DFT results

| Formula | Symmetry | Case | Functional | Remark | Result | measured |
|---|---|---|---|---|---|---|
| InGaN2 | P-4m2 | +5.4% shear deformation between [110] and [001] | GFN1-xTB (tight binding) | without LO-TO splitting | highest zone-center phonon 441 cm-1 | - |
| Hf2NbO6 | P-3m1 | -0.75% uniaxial strain along [1-100] | PET-OMAD-S (machine-learned potential) | - | energy relative to the unstrained cell 0.393 meV/atom; uniaxial stress, positive in tension -1.671 GPa | - |
| Co4Ni4Si3Ge | Pm | +2% uniaxial strain along [010] | DFT (PBEsol) | - | theoretical band gap 0.0 eV | - |
| LaAsTe | Pnma | - | DFT (r2SCAN) | - | volume 29 Å³/atom | volume 28.05 Å³/atom (153 K, diffraction) |
| 3R-gallium selenide | - | under biaxial strain of -1.2% in the (0001) plane | DFT-LDA | - | hole mass (harmonic mean over directions) 0.223 m_e; energy relative to the unstrained cell 2.932 meV/atom; mean in-plane stress, positive in tension -1.541 GPa | GaSe (phase not stated): hole mass 0.5 m_e (density-of-states, approximate value, p-type, Hall constant) |
| CdAl2Se2Te2 | Ama2 | ordering with C2 symmetry, 50% of pairs unlike | MS2 | doubtful: it includes the strain energy of another functional's geometry | formation energy -0.6 eV/atom | - |
| BaSnO2 | P4mm | - | rev-vdW-DF2 | without LO-TO splitting | highest zone-center phonon 323 cm-1 | - |
| perovskite KTO | - | under biaxial strain of -2.4% in the (001) plane | DFT (PBEsol) | - | lowest optical phonon at the zone centre (negative if imaginary) -143.9 cm⁻¹; mean electronic relative permittivity 5.458; long-wavelength refractive index (mean over directions) 2.336; birefringence (extraordinary less ordinary index) 0.019 | unstrained KTaO3 (Pm-3m): electronic permittivity 4.592; unstrained KTaO3 (cubic, Pm-3m): refractive index 2.24 (single crystal, at 623 nm) |
| In6AlAs5Sb2 | Cm | +1% uniaxial strain along [010] | DFT (PBEsol) | - | longest distance from Sb to its first shell of neighbours 2.809 Å; mean transverse strain -0.281 % | - |
| TaCuIrCo | Pmmm | - | PET-OMat-S (machine-learned potential) | - | lowest optical phonon at the zone centre (negative if imaginary) 115.0 cm⁻¹ | - |
| BiAsSTe2 | - | sheet | DFT-LDA | - | theoretical band gap 0.9 eV | - |
| Nb6CN2 | P-31m | ordering with P-31m symmetry, 33% of pairs unlike | LAK | - | density of states within about 0.4 eV of the Fermi level 0.333 states/eV per atom | - |
| cubic perovskite potassium magnesium fluoride | Pm-3m | - | PBEsol+D3(BJ) | without LO-TO splitting | highest zone-center phonon 494 cm-1 | highest zone-centre phonon 457 cm⁻¹ (at room temperature, by far-infrared reflectivity, on a single crystal) |
| Ti3Cr2N5 | C2/m | under biaxial strain of +1.6% in the (010) plane | DFT (r2SCAN) | - | density of states within about 0.2 eV of the Fermi level 0.332 states/eV per atom; spin polarisation near the Fermi level -12.78 %; largest spin moment on one atom 2.560 μB | - |
| karrooite (magnesium dititanate) | Cmcm | under biaxial strain of +2% in the (100) plane | SCAN | - | theoretical smallest direct gap 3.312 eV | unstrained MgTi2O5 (Cmcm): band gap 3.6 eV (298 K) |
| ZnSnGe2O7 | C2 | - | DFT (r2SCAN) | - | electron effective mass 0.28 m_e | - |
| YSc2Al3N6 | Cm | - | DFT-LDA | - | electron effective mass 0.33 m_e | - |
| mercury sulfide (HgS) | F-43m | at the lattice parameters of HgSe | DFT (r2SCAN) | - | mean distance to the nearest neighbour 2.682 Å; mean distance from the S site to its 4 nearest neighbours 2.682 Å | - |
| Mn3FeAs4 | Pm | - | DFT (PBE) | - | volume 14 Å³/atom | - |
| SnCuO2 | P4mm | - | PBE+D3(BJ) | - | formation energy -0.8 eV/atom | - |
| Ca2MoFeSi2 | P-4m2 | at 3 gigapascals | optB88-vdW | - | magnetic moment 0.4 μB/atom | - |
| wolframite-type ScTaO4 | P2/c | -4.5% biaxial strain in the (001) plane, other dimensions held | hybrid DFT (HSE06) | - | theoretical band gap 5.8 eV | - |
| Ir4PtNi2Al | R-3m | - | optB88-vdW | - | density of states within about 0.2 eV of the Fermi level 1.317 states/eV per atom | - |
| SnGeSi10 | Cm | -1% biaxial strain in the (100) plane | DFT (r2SCAN) | - | longest distance from Sn to its first shell of neighbours 2.549 Å; strain normal to the (100) plane 0.417 % | - |
| titanium digermanide (TiGe2) | P6/mmm | - | DFT (PBEsol) | - | formation energy -0.2 eV/atom | - |
| SbVS4 | P-6m2 | magnetic moments reversed on every other (10-10) plane | PBE+D3(BJ) | doubtful | density of states within about 0.4 eV of the Fermi level 0.605 states/eV per atom | - |
| Al3PAs2 | Imm2 | at 6 gigapascals | revPBE+D3(BJ) | - | volume 20 Å³/atom | - |
| Sc5InN6 | C2/m | - | DFT-LDA | - | electron effective mass 0.43 m_e | - |
| YInGa2O6 | R3 | +2% biaxial strain in the (10-10) plane | SevenNet-0 (machine-learned potential) | - | energy relative to the unstrained cell 6.454 meV/atom; mean in-plane stress, positive in tension 4.246 GPa | - |
| Y3CF5 | P-62m | at 4 GPa | DFT (PBEsol) | - | electron effective mass 0.43 m_e | - |
| low cristobalite (silica) | - | [001] axis strained uniaxially by +1% | Tersoff (force field) | - | volume 15 Å³/atom | unstrained SiO2 (P41212): volume 14.35 Å³/atom (diffraction) |
| Bi2SSeTe | P21/m | - | PBE+D3(BJ) | - | density 7.503 g/cm³; mean distance to the nearest neighbour 2.909 Å | - |